First-principles data

With DFT-PBEsol, we obtain for silver aluminum sulfide (AgAlS2) (space group #160) an onset of strong absorption (10 per μm) of 2.796 eV, a reflectance at 589 nm of 27.79 %, a refractive index at 589 nm of 3.226, an extinction coefficient at 589 nm of 0.092, a refractive index at 193 nm of 2.471 and an extinction coefficient at 193 nm of 2.007. In the lab, AgAlS2 (chalcopyrite, I-42d) shows a refractive index of 2.3.

With r²SCAN+D3(BJ), we obtain for Hf2Sn3S4Se6 (space group #156) a volume of 25 Å³/atom.

With DFT (r2SCAN), we obtain for ordered Ba0.5Sr0.5TiO3 (space group #123) (using the BaSrZr2O6 cell parameters) a calculated smallest direct gap of 1.875 eV. When Ba0.5Sr0.5TiO3 (alloy, Pm-3m) is measured, the smallest direct gap is 3.96 eV (film, optical transmittance).

With LDA (VWN), we obtain for HfPd2In (space group P4/mmm) (+1.5% uniaxial strain along [100]) a calculated band gap of 0.0 eV. Experiment gives unstrained HfPd2In (Heusler, Fm-3m) a band gap of 0 eV (a metal, no gap).